Compound, Space group, System, measured, Method, Remark, Average volume per atom [Å³/atom]
Ta2WN3, P-6, -2.25% uniaxial strain along [0001], -, PET-OMAD-S (machine-learned potential), -, 10.9
Zn₄BeSe₅, #119, -, -, PET-OMAD-S (machine-learned potential), -, 21.2
SnNiCu₂, #63, (001) in-plane biaxial strain of -0.5%, unstrained SnNiCu2 (Fm-3m): volume 13.26 Å³/atom (diffraction), PET-OMat-S (machine-learned potential), -, 13.8
InPN2, P3m1, -, -, DFT (PBE), -, 15.6
hcp Pt, P63/mmc, -, Pt (Fm-3m): volume 15.08 Å³/atom (diffraction), GFN1-xTB (tight binding), doubtful: it relaxed to a cell whose proportions differ from the given one's by over 8%, 17.7
SnSi5C3Ge3, P3m1, -, -, PET-OMAD-S (machine-learned potential), -, 16.2
NbRb₃O₈, #121, -, -, SevenNet-0 (machine-learned potential), -, 18.0
ScInN2, P4/mmm, +1% uniaxial strain along [001], -, RPBE+SOC, -, 12.7
copper iodide, #156, (0001) in-plane biaxial strain of -2%, unstrained CuI (F-43m): volume 29.08 Å³/atom (diffraction), PBE+D3(BJ), -, 25.0
B2 AuZn, Pm-3m, -, volume 15.48 Å³/atom (diffraction), PET-MAD-S 1.6 (machine-learned potential), -, 15.6
LaNd3Cr4O12, Pm, -, -, PBE+U, -, 12.1
GaIn₄SbAs₄, #107, -, -, SevenNet-l3i5 (machine-learned potential), -, 24.7
BaFe2PbO6, P4/mmm, -0.8% biaxial strain in the (001) plane, -, DFT (PBEsol), -, 11.4
VNb₂Ta₂N₅, #44, at a pressure of 6 GPa, -, DFT (PBEsol), -, 10.0
NiCoRu, #107, -, -, DFT (PBEsol), -, 11.3
Zn₂SSe, #115, -0.5% uniaxial deformation along [100], -, PBE+D3(BJ), -, 20.9
Na2SnCl6, Fm-3m, -, -, DFT (PBEsol), -, 25.9
AlGaIn₂S₆, #146, at a pressure of 2 GPa, -, PET-OMAD-S+D3(BJ) (machine-learned potential), -, 18.6
BaTiO2S, Pmm2, -0.8% biaxial strain in the (010) plane, -, MACE-MPA-0+D3(BJ) (machine-learned potential), -, 17.3
FeZnSSe, Cm, +2.4% biaxial strain in the (001) plane, -, CHGNet 0.3.0 (machine-learned potential), doubtful, 22.1
YLu₂N₃, #71, -, -, r2SCAN meta-GGA, -, 13.7
MoWO₆, #4, -, -, PET-MAD-S 1.6 (machine-learned potential), -, 13.7
CdZn₂Mg₃O₆, #6, -2.4% uniaxial deformation along [010], -, PET-MAD-S 1.6+D3(BJ) (machine-learned potential), -, 12.2
TiMo2SnS8, C2/m, +1.6% biaxial strain in the (001) plane, -, PET-OMat-S (machine-learned potential), -, 21.6
Sr4MnRe2O12, R3m, -, -, PBE+U, -, 14.0
Ge₄WSnO₈, #10, -, -, MACE-MPA-0 (machine-learned potential), doubtful: it relaxed to a cell whose proportions differ from the given one's by over 8%, 15.5
α-HGaO₂, #62, +1.5% uniaxial deformation along [010], "unstrained HGaO2 (Pnma): volume 8.22 Å³/atom (293 K, diffraction)", DFT (PBEsol), -, 8.2
GaInSb₂, #156, (101̄0) in-plane biaxial strain of -3.6%, -, MACE-MPA-0 (machine-learned potential), -, 31.5
CsCl-type RhIn, -, -, volume 16.32 Å³/atom (diffraction), MACE-MPA-0 (machine-learned potential), -, 17.0
B2 TiRu, Pm-3m, -, volume 14.47 Å³/atom (diffraction), r2SCAN meta-GGA, -, 14.5
low quartz (silica), -, -, volume 12.58 Å³/atom (diffraction), non-SCC DFTB (tight binding), -, 12.3
YInScN₃, #164, (0001) in-plane biaxial strain of -0.75%, -, DFT (PBE), -, 12.9